Simulation summary

Formula; Space group; System; Functional; Remark; Formation energy [eV atom⁻¹]; expt.
orthorhombic Co2C; Pnnm, No. 58; -; PBE; doubtful: it includes the strain energy of another functional's geometry; 0.1; formation enthalpy 16.8 kJ/mol (298 K)
B2 RuAl; Pm-3m, No. 221; -; r2SCAN; doubtful: it includes the strain energy of another functional's geometry; -0.7; formation enthalpy -124.1 kJ/mol (powder, direct synthesis calorimetry)
orthorhombic Si3GeO8; Immm, No. 71; -; PBE+D3; doubtful: it includes the strain energy of another functional's geometry; -2.4; -
2H-WTe2; -; two-dimensional structure, 1-layer; rVV10; -; 0.1; -
monoclinic In6Se5S; Cm, No. 8; two-dimensional structure, 1-layer; PBE+D3(BJ); -; -0.4; -
rhombohedral CdHgS2; R3m, No. 160; -; PET-OMat-S (machine-learned potential); -; -0.4; -
2-MnP4; -; -; PBE; -; -0.4; -
alpha-Ge3N4; -; -; PBEsol; doubtful; -0.1; Ge3N4 (phase not stated): formation enthalpy -61.9 kJ/mol, or -0.0917 eV/atom (298 K)
tetragonal CsRb2Ga9; I-4m2, No. 119; -; PBE; -; -0.2; -
tetragonal CoNi2Cu; P4mm, No. 99; -; PET-OMat-S (machine-learned potential); -; 0.0; -
monoclinic Co3Al4; Cm, No. 8; -; PET-OMat-S (machine-learned potential); -; -0.3; -
monoclinic HfNbS4; P2/m, No. 10; two-dimensional structure, 1-layer; PET-OMat-S (machine-learned potential); doubtful: it includes the strain energy of another functional's geometry; -1.3; -
InSbSe3; -; two-dimensional structure; LDA; doubtful: it includes the strain energy of another functional's geometry; -0.3; -
tetragonal MoNi; P4/mmm, No. 123; -; SevenNet-l3i5 (machine-learned potential); -; 0.0; -
epsilon-InSe; -; two-dimensional structure, 1-layer; PBE+D3(BJ); -; -0.4; -
Li2Na5AgO4; C2/m; -; PBEsol; doubtful: it includes the strain energy of another functional's geometry; -1.1; -
Mg4ZrGeO8; I-4; -; MACE-MPA-0+D3(BJ) (machine-learned potential); -; -2.7; -
In2Ga3As5; C2; -; PBEsol; -; -0.3; -
monoclinic NiPd2Sb4; Cm, No. 8; -; PBEsol; -; -0.3; -
orthorhombic LiH2OCl; Cmcm, No. 63; -; SevenNet-0 (machine-learned potential); -; -1.4; formation enthalpy -712.5 kJ/mol (powder, 298.15 K, National Bureau of Standards evaluation of thermochemical measurements)
rhombohedral Ga2AlInO6; R3, No. 146; -; SevenNet-l3i5 (machine-learned potential); -; -2.0; -
monoclinic Sb4S3Te3; Cm, No. 8; -; vdW-DF-C09; doubtful: it includes the strain energy of another functional's geometry; -0.2; -
rhombohedral TiBiAlRuO6; R3, No. 146; -; MACE-MPA-0 (machine-learned potential); -; -2.0; -
tetragonal HfZr4N5; I4/m, No. 87; -; vdW-DF-C09; doubtful: it includes the strain energy of another functional's geometry; -2.3; -